Simulation summary

With GGA-PBE, we obtain for Th2S3-type titanium sesquioxide ((001) in-plane biaxial strain of +2%) a maximum first-shell O–neighbour separation r_max of 2.223 angstrom and a relative change in the (001) interplanar spacing of -1.476 %.
Calculations on GaCu₇ [No. 10] with PET-OMAD-S (machine-learned potential) yield a formation energy per atom of -0.04 eV/atom.
With GGA-PBE, we obtain for Al3V3N8 [R-3m] (-1.5% biaxial strain in the (0001) plane) a relative change in the (0001) interplanar spacing of 1.252 %.
With PET-OMat-S (machine-learned potential), we obtain for tungsten carbide (WC) [No. 186] a mean atomic volume of 12.8 Å³/atom. In experiments on WC (P-6m2), the volume is 10.38 Å³/atom (300 K, diffraction).
Calculations on AlTa₃C₂ MAX phase (uniaxial strain ε = +2% along [11̄00]) with GGA-PBE yield an average DOS within approximately ±0.4 eV of the Fermi level of 0.231 states/eV per atom, a strain energy of 6.342 meV per atom and an axial stress under uniaxial loading (tensile positive) of 7.194 GPa.
Calculations on cubic LaAlO3 [Pm-3m] (+2% biaxial strain in the (001) plane) with PET-MAD-S 1.6 (machine-learned potential) yield a lowest zone-centre optic mode frequency (negative when imaginary) of 126.0 cm-1.
With PBE+D3(BJ), we obtain for ZnSe [Fm-3m] a mean atomic volume of 18.5 Å³/atom. Experiment gives ZnSe (F-43m) a volume of 22.55 Å³/atom (diffraction).
With GGA-PBEsol, we obtain for AlTaO4 [I41/a] a mean atomic volume of 9.6 Å³/atom. Measurements on AlTaO4 (C2/m) find a volume of 11.73 Å³/atom (diffraction).
With HSE06@PBE, we obtain for SrH2GeO4 [I-42d] a calculated Eg of 6.12 eV.
Calculations on ZnO [P42/mmc] with SevenNet-0 (machine-learned potential) (remark: without LO-TO splitting) yield a highest phonon wavenumber at q = 0 (without LO–TO splitting) of 556 cm-1. Experiment gives ZnO (P63mc) a highest zone-centre phonon of 552 cm⁻¹ (the silent B1 mode, at 10 K, by inelastic neutron scattering, on a single crystal).
With GGA-PBE, we obtain for NaSnP [P63mc] (+1% biaxial strain in the (10-10) plane) (remark: without LO-TO splitting) a highest phonon wavenumber at q = 0 (without LO–TO splitting) of 306 cm-1.
With MACE-MPA-0 (machine-learned potential), we obtain for Mo₂AlAgO₈ [No. 3] ((001) in-plane biaxial strain of -1.5%) a strain energy of 2.788 meV per atom and an avg. in-plane stress (+ = tension) of -2.626 GPa.
Calculations on GaInSeTe [No. 160] with PBE+D3(BJ) yield an a of 4.052 angstrom, a lattice parameter c of 24.97 angstrom, a crystal density of 5.486 g/cm3 and a nearest-neighbor distance averaged over all atoms of 2.639 angstrom.
With r²SCAN, we obtain for HfGe₂SiO₈ [No. 12] a formation energy per atom of -2.56 eV/atom.
Calculations on ZnHgCd₂Se₄ [No. 8] with Stillinger-Weber (force field) yield a mean atomic volume of 26.5 Å³/atom.
With GGA-PBEsol, we obtain for Au2Ge [P63/mmc] (on the lattice of Au2In) a nearest-neighbor distance averaged over all atoms of 2.781 angstrom and a mean distance d_avg of the 11 nearest atoms from the Ge site of 2.954 angstrom.